Simulation summary

Compound; Symmetry; Case; Method; Remark; Result; experiment
ZrTiSi2; Pmn21; (010)-oriented surface, 6.7 Å film; PBEsol; -; surface energy γ 2.64 J m-2; -
matlockite-type BiOI; -; 2D slab, 1 layer; LDA; -; harmonic average of the effective mass of holes over crystal directions 0.477 m0; -
Sr2ZrTiO6; I4/m; (100)-oriented surface, 11.1 Å film; HSE06+D3(BJ); -; calculated lowest direct bandgap 4.712 eV; -
SnPbS2; P4/mmm; -; LDA; -; calculated E_gap (HOMO-LUMO) 0.037 eV; -
CoMnCTe; Pmn21; (100) surface, 4.4 Å film; PBEsol; -; "DOS near EF (about ±0.2 eV) 0.830 states/eV per atom; spin polarization near the Fermi level 3.99 %; largest atomic spin magnetic moment 1.950 μB"; -
Co2NiFe; P4/mmm; -; PBE; -; incompressibility 198 GPa; -
PdNb2SeS5; -; 2D slab; PW91; doubtful; work function 5.40 eV; -
Sr; Fm-3m; -; PBEsol; -; cell parameter a 5.938 Å; a = 6.06 Å (fcc, 298 K)
Li2TaNbO6; R3; Pd dopant on a Li site (site 1 of 2), 1 in 8; PBE; -; "total spin moment ms of the cell 1 μB; largest atomic spin magnetic moment 0.739 μB"; -
GaAlSb2; P-4m2; (100)-oriented surface, 19.6 Å film; PET-OMAD-S+D3(BJ) (machine-learned potential); -; surface energy γ 0.83 J m-2; -
zabuyelite (Li2CO3); C2/c; -; PET-OMat-S (machine-learned potential); -; V/N 10.1 Å³/atom; volume = 9.74 Å³/atom (diffraction)
ferroelectric LiNbO3; R3c; -; LDA; -; "mean electronic dielectric constant ε∞ 5.611; polarization-averaged long-wavelength refractive index 2.369; refractive index difference ne − no -0.011"; electronic permittivity = 4.5 (single crystal, at 1060 nm, square of refractive index at 1.06 um), refractive index = 2.31 (average), size of the birefringence = 0.09 (single crystal, at 589 nm)
MgCd3S4; P21/m; Te dopant on a S site (next to 6 Cd), 1 in 16; MACE-MPA-0 (machine-learned potential); -; ΔE_sub 0.92 eV; -
In2GaAl3P3As3; Cm; (010)-oriented surface, 12.1 Å film; r²SCAN; -; surface energy γ 0.81 J m-2; -
anatase-type ZrO2; -; (110)-oriented surface, 5.7 Å film; LDA; -; calculated VBM–CBM gap 3.87 eV; bulk ZrO2 (phase not stated): band gap = 5.8 eV (indirect)
CuSnO2; P4mm; sheet, 3 layers; LDA; doubtful; work function 5.51 eV; -
Pb3CdZnSe5; Cm; -; PBE; -; average distance from Pb to its 6 nearest neighbors 3.113 Å; -
Nb4FeSi; P4/mcc; Ga dopant on a Si site, 1 in 4; PBE; -; "cell parameter a 6.179 Å; lattice parameter c 5.102 Å; ⟨dNN⟩ (dopant site, 10-fold coordination) 2.703 Å; relative change in volume per atom 0.693 %"; -
Mo2Ga5; P4/mbm; (100) surface, 13.7 Å film; PBE; -; surface energy γ 1.44 J m-2; -
TiTaSi4; Amm2; (010)-oriented surface, 7.1 Å film; PET-OMat-S (machine-learned potential); -; surface energy γ 1.84 J m-2; -
LaTaO4; C2/c; -; r²SCAN; -; V/N 13.8 Å³/atom; LaTaO4 (Cmc21): volume = 13.72 Å³/atom (diffraction)
Y2Se3; -; neutral vacancy on the Y sublattice in a sheet, 35-atom cell; vdW-DF-C09; doubtful; work function 6.54 eV; -
GeSi2N4; Imma; neutral Si-on-Ge antisite defect, 28-atom cell, from the pure elements; PBEsol; -; formation enthalpy -2.73 eV; -
rock-salt TaC; Fm-3m; (001)-oriented surface, 6.7 Å film; PBEsol; -; "average nearest-neighbour interatomic distance 2.152 Å; height difference between the highest and lowest nuclei in the film 4.625 Å; shortest interatomic distance 2.074 Å"; -
WSSe; R3m; 2D slab, 4 layers; r²SCAN; -; calculated VBM–CBM gap 0.00 eV; WSSe (R3m): optical gap = 1.84 eV (film, 1 layer, photoluminescence band centre)
r-BN; -; 2D slab, 2 layers; r2SCAN+rVV10; doubtful; IP 5.97 eV; -
HfZrTi2O8; P1; -; PBE+rVV10L; -; calculated VBM–CBM gap 2.85 eV; -
AgCuO; P4322; (100)-oriented surface, 4.4 Å film; HSEsol; -; calculated lowest direct bandgap 1.368 eV; -
SiO2; Ima2; -; PBEsol; -; "calculated widest gap in the density of states around EF 5.714 eV; calculated E_gap (HOMO-LUMO) 5.714 eV"; SiO2 (amorphous): band gap = 8.9 eV (approximate)
SrRh2Ge2; I4/mmm; (101) surface, 3.9 Å film; r²SCAN; -; DOS near EF (about ±0.2 eV) 0.723 states/eV per atom; -
cubic Na2S; -; -; PBEsol; -; "mean electronic dielectric constant ε∞ 3.552; polarization-averaged long-wavelength refractive index 1.885; refractive index difference ne − no 0.000"; -
Ru3Co4; C2/m; (100)-oriented surface, 8.2 Å film; r²SCAN; -; work function 4.83 eV; -